Calculated properties

* Sr₃B₂N₄ (space group Pm3̄m): r2SCAN+rVV10 V/N 16.3 Å³ per atom
* Ta₅Si₈ (space group I4/mcm): r²SCAN V/N 14.9 Å³ per atom
* GaSi₃C₃N (space group Cm): r²SCAN V/N 10.5 Å³ per atom
* CdSeS (space group P2₁3): r²SCAN V/N 23.0 Å³ per atom
* Y₇Cu₁₆Sc₈GaTe₃₂ (space group Cm): HSEsol V/N 26.6 Å³ per atom
* graphitic ZnO: r²SCAN V/N 11.3 Å³ per atom [experiment: ZnO (P63mc): volume 11.80 Å³/atom (diffraction)]
* CrTiN2 (space group R-3m): r²SCAN V/N 9.2 Å³ per atom
* Ni2Ir (space group Cmcm): r²SCAN V/N 12.0 Å³ per atom